Calculated properties

Measurements on GeSe (Pnma) find a volume of 22.91 Å³/atom (diffraction). rVV10 predicts that germanium selenide (Pmmn, no. 59) has an average volume per atom of 24.3 Å³ per atom.